Calculated properties

pyrite-type MgTe2 (space group Pa-3), (110) surface, 7.4 Å film by revTPSS -> electron affinity χ 3.8 eV
beta-InSe, tin replacing selenium (SnSe), on 1 of 16 sublattice sites by HSE06+D3(BJ) (remark: doubtful) -> calculated largest gap near EF 0.366 eV; vs experiment: undoped InSe (P63/mmc): band gap = 1.34 eV (12 K, photoluminescence)
Ta2RuNiSi2(11-20) surface (space group No. 160), 8.1 Å thick film by hybrid DFT (HSE06) -> electron affinity χ 4.2 eV
FeTi2O5 (space group Cmcm), (001) surface, 15.0 Å film by DFT (r2SCAN) -> magnetic moment per atom 0.5 μB/atom
Ti2GeN (space group R-3m), (11-20) surface, 9.0 Å film by r²SCAN+SOC -> density of states within about 0.2 eV of the Fermi energy 0.670 states/eV per atom
La3AgAl3Ge2 (space group No. 157), neutral aluminum monovacancy (VAl), 27 atoms per supercell by HSE03 -> density of states within about 0.4 eV of the Fermi energy 0.396 states/eV per atom
Mg2Ta2Ir3 (space group No. 166), platinum replacing iridium (PtIr) (11-fold site), on 1 of 12 sublattice sites by hybrid DFT (HSE06) -> energy of substitution -0.1 eV
ZnPS3 (space group R-3), sheet, 2 layers by HSE06+D3 -> electron affinity χ 3.4 eV